In5AlAs4N2 (Pmm2)
functional: r²SCAN
formation energy: -0.24 eV atom⁻¹

CuPt-ordered GaP0.5As0.5
functional: GFN1-xTB (tight binding)
energy relative to the ordered P-4m2 structure: 3.199 meV per atom

Ga2AlPAs2 (Imm2), (001) biaxial strain, ε = -0.5%
functional: PET-OMat-S (machine-learned potential)
total energy per atom referenced to zero strain: 0.401 meV per atom
average in-plane stress (σ_xx + σ_yy)/2 (tensile > 0): -0.558 GPa

NbSb2 (C2/m), +1.6% biaxial strain in the (010) plane
functional: GGA-PBEsol
volume per atom: 22.6 A^3/atom
experiment: unstrained NbSb2 (C2/m): volume 22.35 Å³/atom (diffraction)

Ga2Al5As7 (C2), (100) biaxial strain, ε = +3%
functional: GGA-PBE
m_e*: 0.08 m_e

Li2GeO3 (Cmc21), (010) biaxial strain, ε = -0.5%
functional: HSE06@PBE
computed energy gap: 5.38 eV
experiment: unstrained Li2GeO3 (Cmc21): optical gap 6.0 eV

Pd3As (I-4), +2% biaxial strain in the (001) plane
functional: PET-MAD-S 1.6 (machine-learned potential)
volume per atom: 15.5 A^3/atom

β-ZnP2O6, -1% uniaxial strain parallel to [100]
functional: CHGNet 0.3.0 (machine-learned potential)
volume per atom: 14.0 A^3/atom
experiment: unstrained ZnP2O6 (Cc): volume 13.17 Å³/atom (293 K, diffraction)

ordered In0.75Ga0.25Se (P3m1), -1% uniaxial strain parallel to [11-20]
functional: PBE+D3(BJ)
volume per atom: 27.9 A^3/atom

ordered SnS1.25Se0.75 (P3m1), biaxially strained by -4.5% in the (0001) plane, cell otherwise fixed
functional: LDA
total energy per atom referenced to zero strain: 52.12 meV per atom
average in-plane stress (σ_xx + σ_yy)/2 (tensile > 0): -8.945 GPa

AlRuO3 (Pm-3m)
functional: MACE-MPA-0 (machine-learned potential)
remark: not the ground state; without LO-TO splitting
highest-frequency Γ mode without LO–TO splitting: 755 cm⁻¹

RuCu3 (C2/m)
functional: GGA-PBEsol
formation energy: 0.20 eV atom⁻¹